- BiSbTe3 [Cc]: MACE-MPA-0 (machine-learned potential) (remark: without LO-TO splitting) top zone-centre optical mode 144 1/cm [expt.: BiSbTe3 (alloy, R-3m): highest zone-centre phonon 155.5 cm⁻¹ (Raman)]
- ordered Zr0.5Ti0.5Co [Fm-3m], -2.4% biaxial strain parallel to (111), zero out-of-plane strain: r²SCAN (remark: doubtful) strain-induced change in total energy 19.31 meV/atom
- C2H3InClN [P21/m], at 0.5 GPa: HSE06+D3 cell volume per atom 16.2 Å3/atom
- MnP-type palladium monogermanide [Pnma]: optB88-vdW Debye temperature from elastic constants 287.4 K [expt.: Debye temperature 299 K (orthorhombic MnP-type, ceramic, calorimetric, low-temperature specific heat fit below 6 K)]
- Al2W5 [R-3m]: HISS DOS near EF (about ±0.2 eV) 0.432 states/eV per atom
- Li7Cu [Pmmm]: PET-OMat-S (machine-learned potential) (remark: doubtful: it relaxed to a cell whose proportions differ from the given one's by over 8%) isotropic shear modulus μ (Hill approximation) 5.66 GPa, modulus of elasticity (Hill average) 15.28 GPa, Poisson's ratio (Hill) 0.350, speed of sound (longitudinal, polycrystalline) 4.297 km s⁻¹, polycrystalline shear wave velocity 2.066 km s⁻¹, Debye temperature from elastic constants 266.1 K
- ordered YTe0.5S0.5 [R-3m]: GGA-PBEsol cell volume per atom 24.1 Å3/atom
- Cu3AgPb2S4Se2 [P1]: r²SCAN DOS near EF (about ±0.4 eV) 0.603 states/eV per atom
- SrMgZnSb2 [Cmc21]: GGA-PBEsol cell volume per atom 26.5 Å3/atom
- C16H30Si2 [P-1], P = 1 GPa: LDA (remark: doubtful) electron effective mass 4.95 m₀
- thiourea (CH4N2S) [Pmc21], P = 4 GPa: r²SCAN+D3(BJ)-ATM cell volume per atom 8.7 Å3/atom
- BaSr4SnS6 [C2/m]: HSE calculated VBM–CBM gap 2.71 eV